Simulation summary

compound; symmetry; system; theory; remark; mean atomic volume [A^3/atom]; lab value
ordered KTa0.5Nb0.5O3; P4mm, No. 99; +1.5% uniaxial strain along [100]; PBE; -; 13.3; -
Ta4Nb2C3N3; P-62m, No. 189; -; SevenNet-l3i5 (machine-learned potential); -; 11.3; -
CsKH6HfO6; R3, No. 146; -; PBE; doubtful: it relaxed to a cell whose proportions differ from the given one's by over 8%; 12.3; -
HfWO4; P4/mmm, No. 123; +0.75% uniaxial strain along [001]; PBEsol; -; 10.2; -
WS3; Pm-3m, No. 221; -; rev-vdW-DF2; -; 25.4; -
Ru2CoNiAl4; Cmmm, No. 65; -3% biaxial strain in the (001) plane; MACE-MPA-0 (machine-learned potential); -; 12.4; -
ordered In0.5Ga0.5S; P-6m2, No. 187; -; PBE+D3(BJ); -; 23.9; -
MgMnS2; C2/m, No. 12; -; PBE; -; 17.6; -
CuTe; P63/mmc, No. 194; at 2.5 GPa; PBEsol; -; 23.4; CuTe (Pmmn) at ambient pressure: volume 22.45 Å³/atom (diffraction)
CdZn3O4; Pm; +2% uniaxial strain along [010]; PBEsol; -; 12.9; -
Ta2TiSi6; C222; -; PBEsol; -; 14.2; -
Ti3Co3Si2Ge; P-6; +2% biaxial strain in the (0001) plane; PBE; -; 13.4; -
cubic perovskite BaTiO3; -; -1.6% uniaxial strain along [110]; r2SCAN; -; 12.6; unstrained BaTiO3 (Pm-3m): volume 12.86 Å³/atom (diffraction)
Ru2Cu3; R-3m, No. 166; -0.5% biaxial strain in the (0001) plane; PBEsol; -; 12.4; -
Cs2VPbCl6; Fm-3m, No. 225; -; PBEsol; -; 29.1; -
Mg3CdZn4O8; Pm; -; SevenNet-0+D3(BJ) (machine-learned potential); -; 12.5; -
Mg4Hg3O7; R-3m, No. 166; -; PBE; -; 11.8; -
La2CH2; I-4m2, No. 119; -; LAK; -; 27.0; -
β′-NbRu; -; at 3 GPa; rSCAN; -; 15.6; NbRu (P4/mmm) at ambient pressure: volume 15.21 Å³/atom (diffraction)
Cu2H2OS; Pm; -1.6% uniaxial strain along [010]; PET-OMat-S+D3(BJ) (machine-learned potential); doubtful: it relaxed to a cell whose proportions differ from the given one's by over 8%; 10.7; -
Ge3Si5; R3m; -; PBE; -; 21.6; -
ordered BaHf0.5Zr0.5O3; P4/mmm, No. 123; -; PET-OMat-S (machine-learned potential); -; 15.0; -
Cs2TeI6; Fm-3m; -; PBEsol; -; 43.4; -
WO3; Pm-3m, No. 221; -; PBE; -; 13.8; WO3 (P21/c): volume 13.24 Å³/atom (diffraction)
α-LiAlO2; R-3m, No. 166; +1.5% biaxial strain in the (0001) plane; rigid-ion Morse (force field); -; 8.1; unstrained LiAlO2 (P41212): volume 10.52 Å³/atom (diffraction)
zinc-blende HgSe; -; +1.5% biaxial strain in the (001) plane; r2SCAN; -; 29.7; unstrained HgSe (F-43m): volume 27.98 Å³/atom (diffraction)
cubic Ba2BiTaO6; Fm-3m; +1% uniaxial strain along [111]; r2SCAN; -; 16.0; -
Al4P3As; P-4m2; -; PBE; -; 21.5; -
La2ScAlO6; R-3; +2% biaxial strain in the (0001) plane; PET-OMat-S (machine-learned potential); -; 12.7; -
GeScBiTe4; F222; -; PBEsol; -; 30.7; -
ZrPt3Si3Ge; Pm, No. 6; -1% biaxial strain in the (001) plane; PET-OMAD-S (machine-learned potential); -; 15.6; -
NbW2; P-3m1, No. 164; -; PET-MAD-S 1.6 (machine-learned potential); -; 16.6; -